DFT results

HfTiN (Cmmm) | DFT (PBE) | cell volume per atom: 14 A^3/atom
InGaAs2 (R-3m) | DFT (r2SCAN) | cell volume per atom: 21 A^3/atom
CuCr2S4 (Fd-3m) | DFT (PBE) | cell volume per atom: 17 A^3/atom [observed: volume 16.88 Å³/atom (diffraction)]
titanium dioxide (P3_221, No. 154) | SevenNet-0+D3(BJ) (machine-learned potential) | cell volume per atom: 17 A^3/atom [observed: TiO2 (P42/mnm): volume 10.39 Å³/atom (diffraction)]
ScFe4Al4Sn4 (Fmm2) | DFT (PBE) | cell volume per atom: 17 A^3/atom
In4AlSb5 (Cm) | DFT-LDA | cell volume per atom: 33 A^3/atom
Ni16Y6Si7 (Fm-3m, No. 225) | DFT (PBE) | cell volume per atom: 14 A^3/atom
RuMoN2 (P3m1, No. 156), external pressure of 15 GPa | PET-OMAD-S (machine-learned potential) | cell volume per atom: 9 A^3/atom
ruthenium (Fm-3m, No. 225) | vdW-DF2 | cell volume per atom: 15 A^3/atom [observed: Ru (P63/mmc): volume 13.55 Å³/atom (diffraction)]
LaAlGe (I41md), -0.75% uniaxial strain along [110] | DFT (PBE) | cell volume per atom: 24 A^3/atom [observed: unstrained LaAlGe (I41md): volume 23.23 Å³/atom (diffraction)]
MnSr2B2O6 (P2_1/c, No. 14) | PBE+U | cell volume per atom: 14 A^3/atom
CSi11 (P3m1, No. 156) | DFT (PBEsol) | cell volume per atom: 18 A^3/atom
Al4SbAs3 (Amm2, No. 38) | DFT (r2SCAN) | cell volume per atom: 24 A^3/atom
VCaO3 (Cmcm, No. 63) | MACE-MPA-0 (machine-learned potential) | cell volume per atom: 18 A^3/atom
Ge2HfSnO6 (P4/mmm, No. 123) | DFT (PBE) | cell volume per atom: 14 A^3/atom
GaInAsSb (R3m, No. 160) | DFT (PBE) | cell volume per atom: 30 A^3/atom